Relaxed structures from a DFT study of Pb on C's site in Si2CN4 (Aea2)

They can include metastable forms and reference structures, such as a clean host or a free molecule. Learned potentials proposed many of the starting structures, and made any amorphous part.

A periodic cell (C11N48PbSi24, charge -2), relaxed in HSE06 with forces of up to 0.14 eV/Å left:
84
Lattice="10.9346 0 0 5.4673 -6.963 -7.2743 5.4673 6.963 -7.2743" pbc="T T T"
C 16.384 0.05 -14.339
N 13.866 -1.137 -11.819
C 13.726 0.057 -11.839
N 13.559 1.243 -11.832
N 18.848 1.166 -11.779
C 19.083 -0.017 -11.746
N 19.257 -1.194 -11.621
Si 7.729 -4.026 -9.771
Si 11.442 2.844 -9.759
Si 13.196 -4.144 -9.693
Si 10.461 -2.809 -9.733
Si 15.933 -2.79 -9.682
N 10.941 1.23 -9.655
Si 16.963 2.868 -9.694
Si 14.191 4.121 -9.669
Si 8.757 4.202 -9.743
C 10.9 0.032 -9.597
N 10.857 -1.163 -9.499
C 16.424 0.046 -9.457
N 16.18 -1.125 -9.434
N 16.653 1.225 -9.431
N 17.178 -3.7 -8.95
N 12.957 3.119 -8.971
N 7.535 3.271 -8.953
N 10.256 3.827 -8.96
N 11.692 -3.743 -8.935
N 14.423 -3.204 -8.945
N 8.97 -3.144 -8.942
N 15.704 3.753 -8.917
N 12.794 0.901 -7.358
Si 5.989 -4.172 -7.258
Si 11.51 -4.107 -7.266
Si 14.254 -2.855 -7.266
Si 8.779 -2.787 -7.28
Si 13.003 2.585 -7.314
Si 7.722 2.845 -7.292
Si 10.41 4.186 -7.283
C 13.28 -0.182 -7.195
Si 15.703 3.807 -7.173
C 8.346 0.051 -7.11
N 8.279 1.248 -7.144
N 11.048 -5.723 -7.038
N 13.712 -1.279 -7.001
N 8.432 -1.142 -7.033
N 10.768 5.824 -7.045
Pb 6.187 6.482 -7.03
N 5.337 -5.606 -6.862
N 15.802 -2.966 -6.567
N 13.04 -3.847 -6.519
N 7.565 -3.734 -6.534
N 10.306 -3.116 -6.515
N 6.208 3.02 -6.533
N 14.354 3.026 -6.451
N 11.603 3.226 -6.532
N 8.893 3.859 -6.52
N 15.38 5.232 -6.357
Si 14.43 4.302 -5.104
Si 7.699 -4.085 -4.872
Si 4.954 -2.77 -4.884
Si 13.161 -4.178 -4.836
Si 10.434 -2.741 -4.837
Si 6.076 2.794 -4.829
Si 11.562 2.924 -4.833
Si 8.785 4.191 -4.833
N 10.767 -1.099 -4.583
C 10.964 0.091 -4.601
N 11.156 1.272 -4.569
N 5.236 -1.155 -4.476
C 5.529 0.005 -4.511
N 5.834 1.161 -4.472
N 6.199 -3.691 -4.126
N 11.655 -3.702 -4.088
N 3.463 -3.21 -4.12
N 8.926 -3.141 -4.087
N 7.593 3.202 -4.092
N 13.058 3.313 -4.144
N 4.846 3.717 -4.086
N 10.3 3.857 -4.096
N 2.961 -1.112 -2.326
C 2.805 0.084 -2.328
N 2.636 1.266 -2.272
C 8.195 -0.018 -2.18
N 8.041 1.17 -2.186
N 8.33 -1.211 -2.147

A periodic cell (C11N48PbSi24, charge -3, net moment 1 μB), relaxed in HSE06 with forces of up to 0.14 eV/Å left:
84
Lattice="10.9346 0 0 5.4673 -6.963 -7.2743 5.4673 6.963 -7.2743" pbc="T T T"
C 16.394 0.044 -14.344
C 13.457 -0.008 -12.111
N 13.555 1.21 -11.778
N 18.85 1.174 -11.77
N 13.928 -1.117 -11.716
C 19.084 -0.011 -11.738
N 19.255 -1.187 -11.61
Si 7.727 -4.023 -9.776
Si 11.444 2.84 -9.762
Si 13.2 -4.146 -9.699
Si 10.462 -2.811 -9.725
Si 15.928 -2.782 -9.696
Si 16.953 2.869 -9.69
Si 14.187 4.113 -9.684
Si 8.755 4.201 -9.74
C 10.9 0.031 -9.584
N 10.929 1.23 -9.625
N 10.853 -1.165 -9.492
N 16.208 -1.128 -9.406
C 16.426 0.046 -9.45
N 16.652 1.227 -9.425
N 17.178 -3.689 -8.963
N 12.953 3.126 -8.971
N 7.532 3.27 -8.955
N 10.253 3.822 -8.963
N 11.696 -3.743 -8.934
N 14.424 -3.209 -8.944
N 8.968 -3.145 -8.942
N 15.701 3.767 -8.921
Si 5.996 -4.167 -7.265
Si 11.51 -4.11 -7.266
Si 14.253 -2.859 -7.269
Si 8.777 -2.792 -7.277
N 12.826 0.914 -7.343
Si 13.009 2.605 -7.315
Si 7.727 2.86 -7.288
Si 10.406 4.18 -7.283
C 13.297 -0.176 -7.194
Si 15.718 3.856 -7.177
C 8.347 0.055 -7.114
N 8.269 1.252 -7.146
N 10.79 5.818 -7.065
N 11.057 -5.728 -7.042
N 13.712 -1.28 -7.006
N 8.445 -1.137 -7.041
N 5.352 -5.6 -6.894
Pb 6.327 6.508 -6.881
N 15.795 -2.968 -6.566
N 13.037 -3.847 -6.517
N 7.564 -3.727 -6.538
N 10.308 -3.119 -6.515
N 6.209 3.028 -6.535
N 14.361 3.068 -6.464
N 11.596 3.216 -6.53
N 8.896 3.866 -6.519
N 15.427 5.251 -6.311
Si 14.448 4.317 -5.104
Si 7.693 -4.174 -4.878
Si 4.959 -2.78 -4.883
Si 13.155 -4.173 -4.834
Si 10.415 -2.757 -4.831
Si 6.082 2.798 -4.83
Si 11.554 2.923 -4.829
Si 8.762 4.256 -4.822
N 10.757 -1.11 -4.59
C 10.965 0.078 -4.606
N 11.17 1.257 -4.578
N 5.228 -1.157 -4.483
C 5.523 0.002 -4.525
N 5.824 1.158 -4.495
N 13.058 3.308 -4.15
N 6.194 -3.696 -4.123
N 11.652 -3.704 -4.086
N 3.458 -3.206 -4.12
N 8.907 -3.153 -4.098
N 7.597 3.186 -4.096
N 4.847 3.709 -4.074
N 10.291 3.846 -4.101
N 2.965 -1.11 -2.331
C 2.803 0.085 -2.324
N 2.64 1.268 -2.271
N 8.319 -1.216 -2.159
C 8.192 -0.023 -2.182
N 8.035 1.166 -2.181

A periodic cell (C11N48PbSi24, charge -4), relaxed in HSE06:
84
Lattice="10.9346 0 0 5.4673 -6.963 -7.2743 5.4673 6.963 -7.2743" pbc="T T T"
C 16.412 -0.039 -14.347
C 19.524 0.039 -12.242
N 13.968 -1.168 -11.757
N 19.287 -1.172 -11.778
C 13.725 0.015 -11.701
N 18.907 1.085 -11.722
N 13.548 1.188 -11.554
Si 10.429 -2.838 -9.762
Si 14.153 4.018 -9.769
Si 13.119 -4.203 -9.74
Si 7.695 -4.098 -9.691
Si 15.866 -2.877 -9.685
Si 11.411 2.811 -9.72
Si 16.887 2.775 -9.697
Si 8.674 4.15 -9.702
N 10.957 -1.229 -9.62
C 10.971 -0.029 -9.584
N 11.015 1.166 -9.483
N 16.153 -1.23 -9.421
C 16.387 -0.05 -9.438
N 16.597 1.125 -9.375
N 11.626 -3.815 -8.958
N 14.35 -3.282 -8.956
N 8.928 -3.125 -8.959
N 15.635 3.684 -8.964
N 17.119 -3.77 -8.916
N 12.907 3.139 -8.94
N 7.452 3.216 -8.939
N 10.177 3.746 -8.93
Si 11.47 -4.173 -7.278
Si 14.151 -2.887 -7.284
Si 8.86 -2.606 -7.306
N 9.055 -0.913 -7.33
Si 13.095 2.783 -7.272
Si 7.625 2.868 -7.267
Si 10.368 4.114 -7.264
Si 15.873 4.162 -7.252
Si 6.159 -3.9 -7.169
N 13.626 -1.267 -7.151
C 8.594 0.183 -7.195
N 11.063 -5.811 -7.079
C 13.521 -0.073 -7.124
N 13.392 1.116 -7.057
N 8.192 1.294 -7.013
N 10.821 5.732 -7.045
Pb 15.487 -6.504 -6.892
N 5.553 5.58 -6.835
N 6.086 2.952 -6.566
N 12.971 -3.867 -6.515
N 10.278 -3.213 -6.523
N 7.504 -3.06 -6.462
N 15.668 -3.051 -6.533
N 11.562 3.118 -6.512
N 14.311 3.692 -6.535
N 8.84 3.859 -6.512
N 6.476 -5.266 -6.273
Si 7.43 -4.316 -5.092
Si 5.98 2.785 -4.883
Si 14.196 4.233 -4.886
Si 13.135 -4.313 -4.812
Si 10.335 -2.927 -4.821
Si 4.854 -2.804 -4.83
Si 11.474 2.768 -4.824
Si 8.721 4.18 -4.827
N 10.714 -1.254 -4.579
C 10.921 -0.074 -4.602
N 11.13 1.114 -4.586
N 5.112 -1.156 -4.519
C 5.426 -0.003 -4.54
N 5.735 1.151 -4.491
N 11.593 -3.854 -4.098
N 6.097 -3.695 -4.062
N 8.824 -3.304 -4.147
N 3.341 -3.174 -4.094
N 7.485 3.211 -4.118
N 12.976 3.171 -4.099
N 4.746 3.675 -4.109
N 10.224 3.703 -4.083
N 7.934 1.099 -2.365
N 8.292 -1.273 -2.269
C 8.126 -0.09 -2.33
N 2.91 -1.159 -2.166
C 2.756 0.031 -2.184
N 2.637 1.225 -2.181

A periodic cell (C11N48PbSi24), relaxed in r2SCAN with forces of up to 0.12 eV/Å left:
84
Lattice="10.9346 0 0 5.4673 -6.963 -7.2743 5.4673 6.963 -7.2743" pbc="T T T"
C 16.402 -0.001 -14.328
N 19.3 -1.216 -11.911
C 13.661 0.013 -11.904
C 19.142 -0.017 -11.902
N 13.498 1.211 -11.919
N 18.985 1.176 -11.851
N 13.822 -1.18 -11.848
Si 13.139 -4.155 -9.692
Si 7.621 -4.123 -9.681
Si 10.412 -2.83 -9.715
Si 15.817 -2.76 -9.724
Si 11.459 2.831 -9.715
Si 16.99 2.762 -9.722
Si 14.249 4.123 -9.683
Si 8.731 4.156 -9.694
N 10.679 -1.179 -9.457
N 15.931 -1.103 -9.474
C 10.935 0 -9.482
C 16.402 0.001 -9.494
N 16.873 1.107 -9.462
N 11.191 1.18 -9.455
N 8.921 -3.266 -8.955
N 12.95 3.266 -8.955
N 11.638 -3.768 -8.941
N 17.109 -3.566 -8.943
N 14.354 -3.214 -8.937
N 7.517 3.218 -8.935
N 15.697 3.57 -8.944
N 10.232 3.768 -8.943
Si 11.487 -4.141 -7.268
Si 5.893 -3.858 -7.259
Si 8.742 -2.849 -7.291
Si 14.152 -2.737 -7.283
Si 7.715 2.737 -7.282
Si 13.128 2.848 -7.292
Si 15.976 3.861 -7.259
Si 10.385 4.14 -7.27
N 13.487 -1.186 -7.178
C 13.508 0.019 -7.151
N 8.377 1.184 -7.182
N 8.371 -1.223 -7.069
C 8.362 -0.02 -7.15
N 13.503 1.222 -7.075
N 11.123 -5.773 -7.026
N 10.747 5.772 -7.029
N 15.869 -5.196 -6.913
N 5.995 5.201 -6.91
N 13.004 -3.783 -6.521
N 7.473 -3.74 -6.536
N 10.244 -3.204 -6.519
N 15.714 -2.731 -6.512
N 6.155 2.734 -6.512
N 11.626 3.2 -6.519
N 14.396 3.74 -6.537
N 8.868 3.781 -6.523
Si 13.15 -4.16 -4.857
Si 7.638 -4.12 -4.866
Si 14.231 4.116 -4.866
Si 8.72 4.156 -4.86
Si 10.405 -2.827 -4.849
Si 4.916 -2.722 -4.799
Si 6.02 2.726 -4.799
Si 11.465 2.826 -4.849
N 10.813 -1.201 -4.594
C 10.934 0 -4.627
N 11.055 1.201 -4.589
C 5.466 0.003 -4.283
N 5.327 -1.19 -4.23
N 5.605 1.197 -4.223
N 6.123 -3.774 -4.121
N 11.622 -3.809 -4.114
N 3.401 -3.163 -4.097
N 8.871 -3.148 -4.103
N 12.999 3.143 -4.102
N 7.535 3.161 -4.095
N 4.812 3.778 -4.121
N 10.247 3.809 -4.116
N 2.969 -1.136 -2.2
C 2.636 0.015 -2.162
C 8.299 -0.014 -2.164
N 7.97 1.138 -2.201
N 8.711 -1.157 -2.027
N 2.219 1.157 -2.024
Pb 10.935 0.002 -0.244

A periodic cell (C11N48PbSi24, net moment 2 μB), relaxed in HSE06 with forces of up to 0.24 eV/Å left:
84
Lattice="10.9346 0 0 5.4673 -6.963 -7.2743 5.4673 6.963 -7.2743" pbc="T T T"
C 16.353 0.044 -14.332
N 19.307 -1.239 -12.033
C 19.112 -0.06 -11.976
N 18.891 1.116 -11.871
N 13.59 1.259 -11.767
N 13.833 -1.131 -11.747
C 13.733 0.07 -11.738
Si 8.713 4.154 -9.753
Si 7.673 -4.085 -9.716
Si 13.141 -4.147 -9.691
Si 10.41 -2.819 -9.732
Si 15.869 -2.801 -9.681
Si 11.415 2.837 -9.723
Si 16.935 2.817 -9.699
Si 14.174 4.145 -9.673
C 10.89 0.017 -9.559
N 10.791 -1.179 -9.545
N 10.988 1.213 -9.529
N 16.187 -1.165 -9.428
C 16.444 0.003 -9.444
N 16.705 1.172 -9.408
N 12.925 3.175 -8.964
N 10.203 3.814 -8.952
N 11.627 -3.767 -8.949
N 17.112 -3.737 -8.942
N 14.358 -3.185 -8.94
N 8.903 -3.149 -8.949
N 7.486 3.272 -8.935
N 15.668 3.699 -8.944
Si 11.458 -4.117 -7.274
Si 8.767 -2.764 -7.277
Si 14.187 -2.825 -7.268
Si 13.013 2.747 -7.302
Si 7.694 2.828 -7.282
Si 10.356 4.19 -7.277
Si 6.021 -4.075 -7.247
Si 15.817 3.947 -7.245
C 13.478 -0.066 -7.079
C 8.321 0.058 -7.1
N 13.131 1.078 -7.141
N 8.274 1.256 -7.119
Pb 7.01 6.608 -7.082
N 11.027 -5.731 -7.015
N 13.795 -1.216 -6.97
N 8.387 -1.136 -7.039
N 10.722 5.82 -7.049
N 5.76 -5.647 -6.751
N 5.295 5.444 -6.623
N 12.985 -3.825 -6.532
N 7.555 -3.711 -6.513
N 10.275 -3.114 -6.518
N 15.715 -3.1 -6.547
N 6.155 2.993 -6.529
N 11.55 3.218 -6.52
N 14.307 3.541 -6.529
N 8.832 3.882 -6.501
Si 13.118 -4.212 -4.86
Si 4.91 -2.827 -4.865
Si 14.207 4.086 -4.905
Si 7.675 -4.085 -4.84
Si 10.412 -2.779 -4.832
Si 6.014 2.759 -4.829
Si 11.435 2.853 -4.843
Si 8.717 4.192 -4.807
N 5.194 -1.194 -4.553
N 10.806 -1.157 -4.56
C 10.932 0.036 -4.593
N 11.063 1.227 -4.567
C 5.475 -0.033 -4.549
N 5.755 1.131 -4.477
N 11.612 -3.787 -4.101
N 6.159 -3.736 -4.106
N 3.42 -3.268 -4.118
N 8.886 -3.113 -4.088
N 7.507 3.209 -4.087
N 12.946 3.224 -4.106
N 4.755 3.692 -4.106
N 10.23 3.818 -4.085
N 2.891 -1.145 -2.419
C 2.782 0.051 -2.422
N 2.619 1.231 -2.285
N 8.05 1.184 -2.18
N 8.38 -1.19 -2.062
C 8.215 -0.003 -2.145

A periodic cell (C11N48PbSi24, charge -1, net moment 1 μB), relaxed in HSE06 with forces of up to 0.11 eV/Å left:
84
Lattice="10.9346 0 0 5.4673 -6.963 -7.2743 5.4673 6.963 -7.2743" pbc="T T T"
C 16.423 -0.06 -14.332
N 19.264 -1.25 -11.844
N 13.967 -1.154 -11.832
C 19.089 -0.065 -11.847
C 13.709 0.025 -11.786
N 18.968 1.132 -11.842
N 13.494 1.195 -11.66
Si 10.442 -2.843 -9.761
Si 14.124 4.017 -9.775
Si 13.128 -4.21 -9.735
Si 7.686 -4.116 -9.664
Si 15.837 -2.858 -9.701
N 10.961 -1.232 -9.685
Si 11.392 2.808 -9.739
Si 16.885 2.771 -9.693
Si 8.668 4.154 -9.69
C 10.966 -0.032 -9.615
C 16.376 -0.045 -9.451
N 10.974 1.166 -9.522
N 16.104 -1.213 -9.429
N 16.661 1.116 -9.419
N 11.62 -3.84 -8.966
N 8.921 -3.106 -8.979
N 12.891 3.126 -8.95
N 15.615 3.663 -8.962
N 17.105 -3.725 -8.918
N 14.343 -3.275 -8.948
N 7.447 3.203 -8.942
N 10.175 3.752 -8.941
N 9.091 -0.885 -7.361
Si 11.459 -4.2 -7.288
Si 14.13 -2.834 -7.297
Si 8.894 -2.573 -7.324
Si 7.634 2.845 -7.271
Si 13.069 2.761 -7.288
Si 10.371 4.104 -7.27
Si 15.828 4.07 -7.284
Si 6.161 -3.737 -7.187
N 13.532 -1.256 -7.156
C 8.564 0.177 -7.181
C 13.508 -0.059 -7.11
N 11.071 -5.829 -7.037
N 13.471 1.137 -7.021
N 8.074 1.247 -6.966
N 10.86 5.708 -7.03
Pb 15.733 -6.447 -6.877
N 5.529 5.573 -6.933
N 12.987 -3.887 -6.529
N 10.282 -3.219 -6.533
N 7.54 -3.04 -6.458
N 15.653 -2.99 -6.535
N 6.096 3.042 -6.546
N 11.556 3.09 -6.514
N 14.286 3.724 -6.54
N 8.841 3.837 -6.524
N 6.456 -5.189 -6.382
Si 7.453 -4.251 -5.076
Si 6.002 2.777 -4.865
Si 14.167 4.07 -4.866
Si 13.089 -4.196 -4.837
Si 10.316 -2.924 -4.834
Si 4.841 -2.766 -4.825
Si 11.435 2.728 -4.83
Si 8.726 4.179 -4.84
N 10.71 -1.278 -4.553
C 10.902 -0.096 -4.582
N 11.097 1.093 -4.556
N 5.041 -1.127 -4.48
C 5.409 0.01 -4.523
N 5.771 1.15 -4.497
N 11.571 -3.872 -4.102
N 6.082 -3.691 -4.092
N 8.812 -3.316 -4.148
N 3.336 -3.199 -4.09
N 12.949 3.13 -4.085
N 7.491 3.217 -4.11
N 4.742 3.688 -4.131
N 10.224 3.708 -4.091
C 8.157 -0.09 -2.297
N 8.037 1.111 -2.271
N 8.303 -1.277 -2.249
N 2.866 -1.166 -2.17
C 2.731 0.025 -2.165
N 2.606 1.219 -2.122

A periodic cell (C11N48PbSi24, charge -2), relaxed in DD-RSH-CAM with forces of up to 0.13 eV/Å left:
84
Lattice="10.9346 0 0 5.4673 -6.963 -7.2743 5.4673 6.963 -7.2743" pbc="T T T"
C 16.394 0.04 -14.356
N 13.892 -1.126 -11.858
C 13.722 0.057 -11.871
N 13.527 1.232 -11.865
C 19.09 0.001 -11.774
N 18.824 1.172 -11.827
N 19.292 -1.16 -11.635
Si 7.724 -4.029 -9.761
Si 13.196 -4.144 -9.679
Si 10.458 -2.813 -9.723
Si 15.925 -2.788 -9.679
N 10.974 1.217 -9.663
Si 11.439 2.843 -9.748
Si 16.958 2.86 -9.685
Si 14.192 4.121 -9.656
Si 8.746 4.201 -9.723
C 10.908 0.027 -9.602
N 10.841 -1.162 -9.51
N 16.159 -1.117 -9.467
C 16.428 0.04 -9.484
N 16.683 1.206 -9.459
N 12.942 3.147 -8.955
N 11.696 -3.735 -8.923
N 17.18 -3.671 -8.939
N 8.975 -3.169 -8.929
N 14.425 -3.211 -8.928
N 7.521 3.276 -8.936
N 15.689 3.715 -8.899
N 10.24 3.802 -8.945
N 12.825 0.916 -7.363
Si 11.508 -4.113 -7.259
Si 8.785 -2.788 -7.274
Si 14.245 -2.839 -7.258
Si 12.997 2.602 -7.303
Si 7.718 2.836 -7.282
Si 10.402 4.18 -7.275
Si 5.995 -4.138 -7.247
C 13.314 -0.158 -7.212
N 8.25 1.232 -7.166
Si 15.704 3.784 -7.159
N 11.086 -5.743 -7.06
N 8.467 -1.137 -7.061
C 8.35 0.046 -7.132
N 10.752 5.824 -7.065
N 13.762 -1.242 -7.036
Pb 6.149 6.487 -7.047
N 5.388 -5.583 -6.859
N 13.02 -3.803 -6.503
N 7.557 -3.693 -6.512
N 10.295 -3.147 -6.497
N 15.777 -2.982 -6.542
N 6.211 3.013 -6.513
N 11.594 3.227 -6.518
N 8.895 3.834 -6.504
N 14.342 3.045 -6.439
N 15.414 5.204 -6.336
Si 14.436 4.31 -5.095
Si 7.692 -4.083 -4.863
Si 4.945 -2.768 -4.866
Si 13.154 -4.165 -4.83
Si 10.429 -2.75 -4.825
Si 6.073 2.785 -4.813
Si 11.555 2.916 -4.824
Si 8.777 4.188 -4.826
N 10.744 -1.099 -4.611
C 10.967 0.079 -4.625
N 11.185 1.248 -4.595
N 5.207 -1.142 -4.493
C 5.528 0.002 -4.522
N 5.86 1.142 -4.486
N 6.198 -3.677 -4.108
N 11.658 -3.689 -4.07
N 3.459 -3.214 -4.097
N 8.927 -3.162 -4.067
N 7.577 3.219 -4.072
N 13.039 3.329 -4.125
N 4.838 3.702 -4.071
N 10.281 3.829 -4.083
N 2.971 -1.108 -2.318
C 2.793 0.078 -2.325
N 2.603 1.251 -2.282
N 8.377 -1.194 -2.166
C 8.213 -0.012 -2.194
N 8.036 1.166 -2.2

A periodic cell (C11N48PbSi24, charge -3, net moment 1 μB), relaxed in DD-RSH-CAM with forces of up to 0.21 eV/Å left:
84
Lattice="10.9346 0 0 5.4673 -6.963 -7.2743 5.4673 6.963 -7.2743" pbc="T T T"
C 16.4 0.035 -14.361
C 13.458 -0.011 -12.125
N 13.945 -1.112 -11.754
C 19.088 0.002 -11.778
N 13.542 1.206 -11.807
N 18.831 1.175 -11.826
N 19.278 -1.163 -11.643
Si 7.715 -4.026 -9.763
Si 13.201 -4.145 -9.69
Si 10.462 -2.819 -9.718
Si 15.926 -2.785 -9.688
Si 11.438 2.838 -9.749
Si 16.948 2.861 -9.684
Si 14.188 4.113 -9.672
Si 8.743 4.201 -9.724
C 10.908 0.022 -9.589
N 10.967 1.214 -9.628
N 10.832 -1.165 -9.505
C 16.425 0.042 -9.478
N 16.67 1.211 -9.455
N 16.19 -1.122 -9.44
N 11.702 -3.735 -8.92
N 17.18 -3.668 -8.937
N 8.975 -3.171 -8.929
N 14.427 -3.219 -8.929
N 12.934 3.156 -8.948
N 7.516 3.278 -8.937
N 15.689 3.731 -8.898
N 10.234 3.801 -8.945
Si 11.509 -4.117 -7.26
Si 8.777 -2.795 -7.269
Si 14.25 -2.844 -7.263
N 12.862 0.934 -7.342
Si 13.002 2.619 -7.302
Si 7.717 2.846 -7.277
Si 10.397 4.173 -7.271
Si 5.996 -4.144 -7.244
C 13.326 -0.152 -7.21
N 8.24 1.234 -7.165
Si 15.716 3.843 -7.156
N 11.099 -5.749 -7.064
N 8.485 -1.132 -7.075
C 8.352 0.049 -7.137
N 10.766 5.819 -7.086
N 13.744 -1.251 -7.048
N 5.398 -5.585 -6.873
Pb 6.317 6.51 -6.903
N 13.02 -3.805 -6.501
N 7.552 -3.687 -6.512
N 10.293 -3.155 -6.5
N 15.776 -2.975 -6.541
N 6.204 3.019 -6.523
N 14.335 3.104 -6.452
N 11.599 3.229 -6.516
N 8.898 3.833 -6.506
N 15.458 5.236 -6.299
Si 14.468 4.325 -5.096
Si 7.681 -4.171 -4.865
Si 4.95 -2.775 -4.866
Si 13.154 -4.159 -4.826
Si 10.408 -2.763 -4.824
Si 6.083 2.795 -4.82
Si 11.555 2.914 -4.818
Si 8.763 4.249 -4.816
N 10.734 -1.109 -4.622
C 10.962 0.069 -4.631
N 11.188 1.236 -4.604
N 5.211 -1.142 -4.503
C 5.522 0.005 -4.536
N 5.841 1.149 -4.505
N 6.189 -3.68 -4.102
N 11.654 -3.691 -4.071
N 3.458 -3.211 -4.097
N 8.91 -3.171 -4.078
N 7.585 3.202 -4.079
N 13.043 3.326 -4.128
N 4.844 3.694 -4.062
N 10.28 3.812 -4.083
N 2.978 -1.106 -2.329
C 2.792 0.079 -2.328
N 2.608 1.252 -2.288
N 8.362 -1.201 -2.176
C 8.207 -0.019 -2.195
N 8.028 1.161 -2.196

A periodic cell (C11N48PbSi24, charge -4), relaxed in DD-RSH-CAM with forces of up to 0.18 eV/Å left:
84
Lattice="10.9346 0 0 5.4673 -6.963 -7.2743 5.4673 6.963 -7.2743" pbc="T T T"
C 16.407 -0.031 -14.363
C 19.527 0.044 -12.253
N 13.99 -1.171 -11.812
N 19.29 -1.172 -11.812
N 18.891 1.086 -11.762
C 13.721 0 -11.739
N 13.52 1.159 -11.583
Si 10.434 -2.837 -9.755
Si 14.161 4.021 -9.76
Si 13.128 -4.204 -9.722
Si 7.694 -4.102 -9.683
Si 15.869 -2.867 -9.676
Si 11.412 2.817 -9.71
Si 16.891 2.776 -9.69
Si 8.674 4.148 -9.688
N 10.925 -1.216 -9.629
C 10.966 -0.023 -9.591
N 16.13 -1.213 -9.451
C 16.387 -0.046 -9.466
N 11.034 1.165 -9.496
N 16.618 1.117 -9.408
N 11.641 -3.793 -8.943
N 17.134 -3.73 -8.897
N 14.361 -3.284 -8.943
N 8.943 -3.154 -8.946
N 7.45 3.221 -8.925
N 12.901 3.166 -8.926
N 10.175 3.738 -8.913
N 15.63 3.657 -8.945
Si 11.482 -4.169 -7.269
Si 14.158 -2.872 -7.277
Si 8.869 -2.621 -7.299
N 9.03 -0.928 -7.338
Si 7.627 2.849 -7.26
Si 13.094 2.783 -7.266
Si 10.369 4.119 -7.251
Si 6.156 -3.871 -7.154
N 13.649 -1.25 -7.172
C 8.564 0.159 -7.211
Si 15.87 4.141 -7.239
N 11.087 -5.813 -7.097
C 13.516 -0.068 -7.146
N 13.36 1.111 -7.086
N 10.785 5.75 -7.066
N 8.146 1.256 -7.045
Pb 15.498 -6.519 -6.88
N 5.509 5.566 -6.828
N 12.972 -3.835 -6.502
N 10.281 -3.222 -6.511
N 7.524 -3.083 -6.454
N 15.667 -3.034 -6.515
N 6.104 2.967 -6.541
N 11.578 3.146 -6.497
N 14.325 3.65 -6.514
N 8.855 3.812 -6.497
N 6.443 -5.234 -6.259
Si 7.415 -4.319 -5.084
Si 5.991 2.783 -4.864
Si 14.202 4.231 -4.881
Si 13.14 -4.305 -4.809
Si 10.341 -2.924 -4.812
Si 4.855 -2.793 -4.815
Si 11.478 2.772 -4.816
Si 8.729 4.167 -4.822
N 10.69 -1.237 -4.603
C 10.919 -0.069 -4.625
N 11.149 1.109 -4.616
N 5.086 -1.138 -4.523
C 5.426 0.001 -4.545
N 5.758 1.141 -4.504
N 11.608 -3.829 -4.082
N 8.841 -3.323 -4.129
N 3.355 -3.188 -4.073
N 7.49 3.216 -4.096
N 12.972 3.183 -4.083
N 4.749 3.666 -4.096
N 10.222 3.687 -4.065
N 6.102 -3.676 -4.047
N 7.928 1.095 -2.358
N 8.323 -1.258 -2.287
C 8.139 -0.084 -2.333
N 2.917 -1.156 -2.176
C 2.742 0.025 -2.191
N 2.595 1.208 -2.191

A periodic cell (C11N48PbSi24), relaxed in r2SCAN:
84
Lattice="10.9346 0 0 5.4673 -6.963 -7.2743 5.4673 6.963 -7.2743" pbc="T T T"
C 16.402 0 -14.326
N 19.33 -1.209 -11.938
C 13.661 0.016 -11.907
C 19.141 -0.016 -11.906
N 13.47 1.208 -11.942
N 13.847 -1.172 -11.83
N 18.955 1.171 -11.831
Si 7.638 -4.116 -9.684
Si 13.152 -4.146 -9.694
Si 10.423 -2.833 -9.721
Si 15.832 -2.78 -9.728
Si 11.448 2.833 -9.721
Si 16.973 2.782 -9.727
Si 8.719 4.146 -9.694
Si 14.231 4.115 -9.685
N 10.74 -1.19 -9.477
N 16.035 -1.14 -9.472
C 10.935 0 -9.503
C 16.402 0.001 -9.497
N 16.767 1.143 -9.464
N 11.128 1.191 -9.475
N 8.925 -3.236 -8.957
N 12.946 3.234 -8.957
N 11.645 -3.777 -8.946
N 17.109 -3.609 -8.947
N 14.36 -3.194 -8.937
N 7.51 3.195 -8.937
N 15.697 3.613 -8.947
N 10.227 3.778 -8.946
Si 11.496 -4.146 -7.272
Si 5.905 -3.861 -7.257
Si 8.756 -2.842 -7.29
Si 14.16 -2.738 -7.279
Si 7.711 2.738 -7.279
Si 13.115 2.841 -7.289
Si 15.965 3.863 -7.257
Si 10.374 4.145 -7.272
N 13.49 -1.193 -7.153
N 8.375 1.191 -7.158
N 8.417 -1.213 -7.057
C 8.379 -0.013 -7.134
C 13.489 0.011 -7.133
N 13.452 1.212 -7.06
N 11.137 -5.776 -7.023
N 10.73 5.776 -7.026
N 15.89 -5.196 -6.875
N 5.978 5.2 -6.874
N 13.014 -3.795 -6.524
N 7.482 -3.726 -6.539
N 10.256 -3.209 -6.522
N 15.725 -2.729 -6.517
N 6.147 2.733 -6.516
N 11.616 3.209 -6.52
N 14.389 3.725 -6.538
N 8.857 3.793 -6.523
Si 13.151 -4.161 -4.857
Si 7.637 -4.115 -4.871
Si 10.403 -2.828 -4.852
Si 11.467 2.826 -4.851
Si 14.233 4.115 -4.87
Si 8.72 4.161 -4.857
Si 4.913 -2.723 -4.803
Si 6.024 2.723 -4.801
N 10.785 -1.197 -4.593
C 10.934 0 -4.628
N 11.082 1.197 -4.59
C 5.467 0.001 -4.28
N 5.296 -1.188 -4.223
N 5.637 1.19 -4.218
N 6.126 -3.762 -4.123
N 11.627 -3.795 -4.117
N 3.405 -3.176 -4.095
N 8.875 -3.162 -4.102
N 7.532 3.175 -4.096
N 12.997 3.158 -4.102
N 4.811 3.764 -4.124
N 10.244 3.796 -4.118
N 2.902 -1.162 -2.201
C 2.648 0.011 -2.173
C 8.285 -0.011 -2.175
N 8.035 1.163 -2.202
N 8.615 -1.176 -2.045
N 2.312 1.174 -2.042
Pb 10.935 0.002 -0.223
